First-principles data

formula & symmetry & method & remark & formation energy per atom [eV/atom] & observed \\
\hline
RbSb & P2$_1$2$_1$2$_1$ & vdW-DF-cx & doubtful: it includes the strain energy of another functional's geometry & -0.5 & formation enthalpy -100 kJ/mol, or -0.5182 eV/atom (298.15 K, National Bureau of Standards selected value) \\
LaBa$_3$S$_4$ & P2/c & hybrid DFT (HSE06) & doubtful: it includes the strain energy of another functional's geometry & -2.3 & - \\